| compound | space group | method | cell volume per atom [Å³/atom] | lab value |
|---|---|---|---|---|
| rhombohedral NbLiO3 | R3c | GGA-PBEsol | 10.6 | volume 10.63 Å³/atom (293 K, diffraction) |
| zinc-blende GeC | - | GGA-PBEsol | 11.9 | - |
| ZrTiN2 | R-3m | GGA-PBEsol | 10.6 | - |
| Al4P2AsSb | R3m | PET-MAD-S 1.6 (machine-learned potential) | 23.2 | - |
| wurtzite SnC | - | PET-OMat-S (machine-learned potential) | 16.4 | - |
| NbTaRu2O8 | Immm | GGA-PBE | 11.5 | - |
| PtSnSe4 | P2/m | LDA | 21.7 | - |
| rock-salt TiC | - | MACE-MPA-0 (machine-learned potential) | 10.2 | volume 10.13 Å³/atom (diffraction) |
| GaAl7 | Fm-3m | r²SCAN | 16.0 | - |
| GaSc2N3 | Immm | GGA-PBE | 11.0 | - |
| MgZnO2 | P4/mmm | SevenNet-0 (machine-learned potential) | 9.9 | - |
| Fe3WCo2Ni2 | Cmm2 | LDA | 10.7 | - |